Computed values

compound & space group & system & functional & remark & result & observed \\
\hline
NiO & R-3m & - & BLYP & - & magnetic moment 0.00 μB/atom & - \\
TaRuPtPd & Pmmm & - & r2SCAN meta-GGA & - & density of electronic states g(E) within roughly 0.2 eV on either side of the Fermi level 0.634 states/eV per atom; ⟨v_F⟩ 3.570 10⁵ m/s & - \\
Li4NaNBr2 & R-3m & - & PBEsol+D3(BJ) & - & effective mass of electrons 0.31 m0 & - \\
YSc2AlO6 & R3 & - & r2SCAN meta-GGA & - & E_form -3.57 eV atom⁻¹ & - \\
stibnite antimony trisulfide & - & uniaxial [001] strain of +2% & HSE06+D3 & - & frequency of the lowest Γ-point optical mode (negative values denote imaginary frequencies) 18.29 cm-1 & - \\
WC-type molybdenum phosphide & - & uniaxial [1-100] strain of +0.8% & r2SCAN+SOC & - & calculated band-gap energy 0.00 eV & unstrained MoP (P-6m2): band gap 0 eV (a metal, no gap) \\
AlBN2 & R3m & - & LAK & - & V/N 8.2 Å³ per atom & - \\
BaSn2O3 & C2/c & +2.25% shear strain between [001] and [010] & GGA-PBEsol & - & static dielectric constant 17.8 & - \\
lanthanum phosphate & I4_1/a & - & HSE06 hybrid DFT & - & V/N 12.3 Å³ per atom & LaPO4 (P21/c): volume 12.79 Å³/atom (diffraction) \\
ZrAuGa & F-43m & - & HSE06 hybrid DFT & doubtful: it includes the strain energy of another functional's geometry & E_form -0.63 eV atom⁻¹ & - \\
Ir2TiMg & Fm-3m & - & LAK & - & V/N 14.8 Å³ per atom & - \\
In3CuP2Se2 & P-4m2 & - & B3LYP & - & calculated smallest direct gap 1.097 eV & - \\
Pb4GeS3Se2 & I4mm & lattice fixed to that of Pb4SnS3Se2 & HSE06 hybrid DFT & - & calculated band-gap energy 1.03 eV & - \\
Zr3Mg & Pm-3m & - & GGA-PBEsol & - & density of electronic states g(E) within roughly 0.2 eV on either side of the Fermi level 1.045 states/eV per atom; direction-averaged ω_p 2.955 eV; ρ_0λ averaged over transport directions 17.21 10⁻¹⁶ Ω m² & - \\
AlTi4Mg3 & P4/mmm & - & MACE-MPA-0 (machine-learned potential) & doubtful: it relaxed to a cell whose proportions differ from the given one's by over 8% & V/N 18.5 Å³ per atom & - \\
HfSe3 & P21/m & -1.5% biaxial strain in the (001) plane & r2SCAN+D3(BJ) & - & lattice parameter along the a axis 5.317 Å; cell length b 3.669 Å; unit cell dimension c 9.524 Å; crystal density 7.489 g/cm³; average nearest-neighbor distance ⟨d_NN⟩ 2.529 Å; minimum first-shell distance around Hf 2.701 Å & HfSe3 (P21/m): a = 5.379 Å (295 K, powder X-ray diffraction, on the paper's own axes) \\
hexagonal diamond silicon & P6_3/mmc & - & EDIP (force field) & - & frequency of the lowest Γ-point optical mode (negative values denote imaginary frequencies) 187.4 cm-1 & - \\
GaTi2N & P6_3/mmc & lattice fixed to that of Ti2AlN & r2SCAN meta-GGA & - & average nearest-neighbor distance ⟨d_NN⟩ 2.265 Å; ⟨d_NN⟩ (Ga site, 12-fold coordination) 2.896 Å & - \\
In2NaI3 & Immm & - & rev-vdW-DF2 & - & calculated band-gap energy 1.65 eV & - \\
Hf3VC4 & Pmmm & on the lattice of Hf3TaC4 & DFT-LDA & - & density of electronic states g(E) within roughly 0.2 eV on either side of the Fermi level 0.341 states/eV per atom & - \\
PdCs2Br3Cl & Amm2 & - & LC-ωPBE & - & calculated band-gap energy 8.29 eV & - \\
rock-salt tin telluride & - & uniaxial [001] strain of -1.5% & GGA-PBEsol & - & E_strained − E_unstrained 3.225 meV per atom; stress along the uniaxial loading direction (positive for tension) -2.288 GPa & - \\
Hf2Zr2C & P-3m1 & - & r2SCAN meta-GGA & without LO-TO splitting & ω_max(Γ) 561 cm-1 & - \\
ZnNiCoSc3 & I4/mmm & - & GGA-PBEsol & - & crystal density 5.540 g/cm³; average nearest-neighbor distance ⟨d_NN⟩ 2.707 Å; lattice parameter along the a axis 4.451 Å; unit cell dimension c 19.24 Å; Co–neighbour distance averaged over the 8 closest atoms 2.694 Å; Ni–neighbour distance averaged over the 8 closest atoms 2.693 Å & - \\